{"formula": "GeSiN2O", "sg": "Cm, #8", "case": "(001)-plane biaxial strain: +0.5%", "xc": "PBE0", "calculated lowest direct band-gap energy E_dir [eV]": 6.254}
{"formula": "SiP", "sg": "R-3m, #166", "case": "P = 1.5 GPa", "xc": "evGW@r2SCAN", "calculated lowest direct band-gap energy E_dir [eV]": 2.804, "measured": "SiP (Cmc21) at ambient pressure: band gap = 1.71 eV"}